wurtzite AlP (P6$_3$mc, #186)
functional: HSE06@PBE
theoretical energy gap: 2.68 eV
observed: AlP (F-43m): band gap = 2.45 eV (300 K)

wurtzite BeO (P63mc), -1% biaxial strain in the (0001) plane
functional: GGA-PBEsol
theoretical direct gap E$_g$,dir: 7.677 eV
observed: unstrained BeO (P63mc): band gap = 10.59 eV (ground-state structure, not zinc-blende)

LiSbTe$_2$ (R$\bar{3}$m, #166)
functional: HSE
theoretical energy gap: 1.02 eV

Nb2AlC MAX phase (P63/mmc), -3% biaxial strain in the (10-10) plane
functional: GGA-PBE
theoretical energy gap: 0.00 eV
observed: unstrained Nb2AlC (MAX phase, P63/mmc): band gap = 0 eV (a metal, no gap)

TiWC (P3m1)
functional: r²SCAN
DOS near E$_F$ (about ±0.2 eV): 0.244 states/eV per atom
mean Fermi velocity ⟨v$_F$⟩: 2.373 10⁵ m/s
isotropically averaged Drude plasma energy: 1.561 eV
in-plane Drude plasma frequency: 1.498 eV
ħω_p,c: 1.680 eV
orientation-averaged ρλ product: 52.38 10⁻¹⁶ Ω m²

Ba$_2$N (R$\bar{3}$m, #166), (0001) biaxial strain, ε = +2%
functional: optB88-vdW
DOS near E$_F$ (about ±0.2 eV): 0.559 states/eV per atom
mean Fermi velocity ⟨v$_F$⟩: 3.014 10⁵ m/s
E(ε) − E(0): 5.462 meV per atom
mean in-plane normal stress in the tension-positive convention: 1.391 GPa

GeSi$_3$ (Fmm2, #42)
functional: GGA-PBEsol
average volume per atom: 21.8 Å³/atom

diamond (C), (001) biaxial strain, ε = -1.6%
functional: GLLB-SC
theoretical direct gap E$_g$,dir: 6.854 eV
observed: unstrained C (Fd-3m): smallest direct gap = 7.3 eV (ultraviolet reflectance with Kramers-Kronig analysis)